Within r2SCAN, ordered Mg0.75Zn0.25O in Pm-3m (sheared by +1.5% between the [001] and [110] axes) is found to have a theoretical band gap of 3.05 eV.

Within PBE, 2H-GaAs (ε_biax = -3% in the (0001) plane) is found to have a theoretical band gap of 0.30 eV. Experimentally, unstrained GaAs (zincblende, F-43m) has a band gap of 1.42 eV (300 K, spectroscopic ellipsometry).

Within PBE0, ordered AlP0.5As0.5 in P3m1 is found to have a theoretical band gap of 3.09 eV.

Within GW (G0W0 from LDA), KSr2AsCl2 in P-6m2 is found to have a theoretical band gap of 0.88 eV.

Within LDA, MoBiBr in P-6m2 is found to have a theoretical band gap of 0.00 eV.

ordered GaTe0.5Se0.5 in P-3m1 (ε_biax = +1% in the (0001) plane) was studied in HSE06@PBE, where its theoretical band gap equals 0.82 eV. As measured, GaTe0.5Se0.5 (alloy, monoclinic, C2/m) has a band gap of 1.8 eV (nanostructure, photoluminescence).

VRhCd2 in Fm-3m was studied in r2SCAN (remark: doubtful), where its theoretical band gap equals 0.00 eV.

Within HSE06@PBE, InBP2 in P-4m2 is found to have a theoretical band gap of 0.76 eV.